Calculated properties

tetragonal TaAs (I41md) by PBEsol -> cell parameter a 3.432 Å, unit-cell parameter c 11.60 Å, theoretical density 12.44 g cm⁻³, mean NN distance 2.597 Å, shortest As–neighbor distance in the first coordination shell 2.597 Å, maximum distance from As to its first-shell neighbors 2.607 Å; vs experimental value: a = 3.437, c = 11.646 Å (tetragonal NbAs-type, 300 K, powder XRD)
tetragonal Ba2SrTi3O9 (P4mm) by r2SCAN -> electron effective mass m* 0.68 m_0
monoclinic TiPt3Se8 (C2/m) by rev-vdW-DF2 -> E_f -0.5 eV per atom
monoclinic KNaCo4Se4 (C2/m), -0.75% biaxial strain in the (001) plane by SevenNet-l3i5 (machine-learned potential) -> elastic strain energy 0.473 meV atom⁻¹, average in-plane normal stress (+ tensile, − compressive) -0.526 GPa